HSE06@PBE gives BaLaGaO4 (space group I4mm) (+3% uniaxial strain along [001]) a calculated direct band gap of 4.527 eV. DFT-LDA gives willemite-II Si3N4 a calculated direct band gap of 4.097 eV. When Si3N4 (cubic spinel, Fd-3m) is measured, the band gap is 4.8 eV (powder, soft X-ray absorption and emission spectroscopy). HSE06@PBE gives PbCd2SeTe2 (space group Imm2, orthorhombic) (under 4 GPa pressure) a calculated direct band gap of 1.722 eV. vdW-DF2 predicts that ZnS (space group P63mc) (at 12 GPa) has a calculated direct band gap of 3.319 eV. When ZnS (4H, P63mc) at ambient pressure is measured, the band gap is 3.85 eV.